KInTe2 (I4/mcm): theory against experiment

Volume. Calculations give 35.21 Å³/atom with r2SCAN, 35.11 Å³/atom with r2SCANh, 37.12 Å³/atom with MACE-MPA-0 (machine-learned potential), 33.74 Å³/atom with the RPA on the volume (on PBEsol's orbitals), 36 Å³/atom with B3PW91, 31.39 Å³/atom with LDA, 36.47 Å³/atom with PET-OMat-S (machine-learned potential), 35.44 Å³/atom with HSE06, 32.95 Å³/atom with vdW-DF3-opt1, 33.31 Å³/atom with PBEsol, 34.94 Å³/atom with AM05, 33.5 Å³/atom with HSEsol, 35.04 Å³/atom with PET-MAD-S 1.6 (machine-learned potential) and 36.08 Å³/atom with PBE. Measurements give 33.78 Å³/atom (296 K, diffraction) and 33.53 Å³/atom (diffraction).

Lattice constant a. Calculations give 8.796 Å with PBE, 8.733 Å with r2SCAN, 8.561 Å with PBEsol and 8.756 Å with HSE06. In the lab it is 8.52 Å and 8.598 Å (296 K, diffraction).

Lattice constant c. Calculations give 7.274 Å with PBEsol, 7.391 Å with r2SCAN, 7.426 Å with PBE and 7.386 Å with HSE06. In the lab it is 7.312 Å (296 K, diffraction) and 7.39 Å.